r2SCAN meta-GGA gives Li4RaBi2 (R-3m) a r2SCAN band gap without spin-orbit coupling of 0.76 eV.

r2SCAN meta-GGA predicts that the barium indium oxide Ba3In2O6 (I4/mmm) has a r2SCAN band gap without spin-orbit coupling of 1.36 eV. In the lab, Ba3In2O6 (I4/mmm) shows a band gap of 2.8 eV (tetragonal, powder).

r2SCAN meta-GGA predicts that Cs2In2As2O7 (Imm2) has a r2SCAN band gap without spin-orbit coupling of 3.17 eV.

r2SCAN meta-GGA predicts that LiAg2PSe4 (I-4) has a r2SCAN band gap without spin-orbit coupling of 1.29 eV.

r2SCAN meta-GGA predicts that C14H9Cu2N5S2 (P-1) has a r2SCAN band gap without spin-orbit coupling of 1.23 eV.

r2SCAN meta-GGA predicts that vanadyl phosphate (P2_1/c) has a r2SCAN band gap without spin-orbit coupling of 1.99 eV.

r2SCAN meta-GGA predicts that C3H10HgI3N (P2_1/c) has a r2SCAN band gap without spin-orbit coupling of 2.54 eV.

r2SCAN meta-GGA gives Cs2TlCd2Br7 (I4/mmm) a r2SCAN band gap without spin-orbit coupling of 2.16 eV.

r2SCAN meta-GGA gives LiScGeS3 (P2_1/m) a r2SCAN band gap without spin-orbit coupling of 1.33 eV.

r2SCAN meta-GGA predicts that the barium silver antimonide BaAgSb (P-6m2) has a r2SCAN band gap without spin-orbit coupling of 0.13 eV.

r2SCAN meta-GGA predicts that BaAs2Te2Se6 (P-1) has a r2SCAN band gap without spin-orbit coupling of 0.71 eV.

r2SCAN meta-GGA gives the cesium potassium fluoride CsK2F3 (P-3m1) a r2SCAN band gap without spin-orbit coupling of 6.66 eV.

r2SCAN meta-GGA predicts that the barium lead telluride BaPb2Te3 (Immm) has a r2SCAN band gap without spin-orbit coupling of 1.61 eV.

r2SCAN meta-GGA gives the calcium tin iodide CaSnI (R-3m) a r2SCAN band gap without spin-orbit coupling of 0.78 eV.

r2SCAN meta-GGA gives langasite-type lanthanum gallogermanate a r2SCAN band gap without spin-orbit coupling of 4.14 eV.

r2SCAN meta-GGA predicts that Rb2PdI2Cl2 (Pmm2) has a r2SCAN band gap without spin-orbit coupling of 1.16 eV.

r2SCAN meta-GGA predicts that the barium calcium arsenide BaCa2As2 (P-3m1) has a r2SCAN band gap without spin-orbit coupling of 1.75 eV.

r2SCAN meta-GGA gives As2Se2S (C2/m) a r2SCAN band gap without spin-orbit coupling of 0.79 eV. Experimentally, As2Se2S (amorphous) has an optical gap of 1.94 eV.

r2SCAN meta-GGA gives the magnesium zinc molybdenum nitride Mg2ZnMoN4 (I-42m) a r2SCAN band gap without spin-orbit coupling of 1.96 eV.

r2SCAN meta-GGA predicts that Rh2(SO4)3 (R-3) has a r2SCAN band gap without spin-orbit coupling of 1.98 eV.

r2SCAN meta-GGA gives ordered Rb0.5Li0.5PbBr3 (R3) a r2SCAN band gap without spin-orbit coupling of 3.15 eV.

r2SCAN meta-GGA gives InGa2I3 (I4/mmm) a r2SCAN band gap without spin-orbit coupling of 1.16 eV.

r2SCAN meta-GGA predicts that the barium magnesium aluminum antimonide Ba2MgAl2Sb4 (C2/m) has a r2SCAN band gap without spin-orbit coupling of 0.12 eV.

r2SCAN meta-GGA gives the copper phosphide Cu2P7 (C2/m) a r2SCAN band gap without spin-orbit coupling of 0.80 eV.